Experimentally, HfSrO3 (Pnma) has a band gap of 6.1 eV (film, spectroscopic ellipsometry). HfSrO3(001) [Pnma] (film thickness 11.5 Å) was studied in GGA-PBEsol, where its theoretical smallest direct gap equals 3.794 eV.
Experiment gives bulk CuSe2 (Pa-3) a band gap of 0 eV (a metal, no gap). Within revPBE, a (100) slab of petříčekite (CuSe2) (film thickness 5.1 Å) is found to have a theoretical band gap of 0.00 eV.
Within SCAN, a 2D sheet of BiSnSbTe4 [R3m] (N = 2 layers) is found to have an electron affinity of 4.38 eV.
ordered Mg0.5Zn0.5F2(100) [P-421m] (film thickness 7.1 Å) was studied in GGA-PBE, where its ionization potential equals 8.89 eV.
Within PBE+D4, neutral selenium on the sulfur site in Ga3InSe3S [P3m1] (32-atom host supercell, chemical potentials taken from the elemental phases) (remark: doubtful: it includes the strain energy of another functional's geometry) is found to have a formation energy of 0.28 eV.
MgZnGe2O6 [R3] was studied in LDA, where its lattice constant a equals 4.926 Å and its lattice constant c equals 13.65 Å.
CoFe2Mn(110) [P4mm] (film thickness 6.0 Å) was studied in GGA-PBE, where its surface energy equals 2.57 J/m2.
Within GGA-PBE, Te substituting for Se in Cu3Se2 [Cm] (1 in 12) (remark: doubtful) is found to have a density of states within about 0.4 eV of the Fermi level of 0.569 states/eV per atom.